With DFT (r2SCAN), we obtain for NaBaScMoO₆ [F4̄3m, no. 216] an energy of formation of -2.83 eV per atom. Calculations on K₃MoF₆ [Ia3̄, no. 206] with DFT (r2SCAN) yield an energy of formation of -2.88 eV per atom. With DFT (r2SCAN), we obtain for CoZn₂Al₄ [Cmcm, no. 63] an energy of formation of -0.20 eV per atom. With DFT (r2SCAN), we obtain for ZrTa₂AlC₂ [P6₃/mmc, no. 194] an energy of formation of -0.74 eV per atom. Calculations on Pb₄TiIr₃O₁₄ [R3̄m, no. 166] with DFT (r2SCAN) yield an energy of formation of -1.37 eV per atom. Calculations on chalcopyrite ZnSnAs₂ with r2SCAN+rVV10 yield an energy of formation of -0.25 eV per atom. In the lab, it shows a formation enthalpy of -58.6 kJ/mol. Calculations on Ga26PbGeAs26 [R3m] with r2SCANh yield an energy of formation of -0.44 eV per atom. Calculations on ScOI [P63/m] with hybrid DFT (HSE06) yield an energy of formation of -2.60 eV per atom. Calculations on ZrZnAsN [Pmmn, no. 59] with DFT (r2SCAN) yield an energy of formation of -1.05 eV per atom. Calculations on Ni₂NbBO₆ [Pnma, no. 62] with r2SCAN+U yield an energy of formation of -2.25 eV per atom. Calculations on Zr13C8Se8 [R-3m] with DFT (r2SCAN) yield an energy of formation of -1.26 eV per atom. With DFT (r2SCAN), we obtain for ReAu₅Bi₃Sb₃As₆ [P3̄, no. 147] an energy of formation of 0.07 eV per atom. With r2SCAN+D4, we obtain for schmitterite (UTeO₅) an energy of formation of -2.38 eV per atom. As measured, it has a formation enthalpy of -1605 kJ/mol (298.15 K, National Bureau of Standards evaluation of thermochemical measurements). With r2SCAN+rVV10, we obtain for Sc₄RuBr₆ [Pbam, no. 55] an energy of formation of -1.55 eV per atom. With DFT (r2SCAN), we obtain for YCo2B4 [Immm] an energy of formation of -0.29 eV per atom. With DFT (r2SCAN), we obtain for Ni₃SbAs [Pnma, no. 62] an energy of formation of -0.18 eV per atom.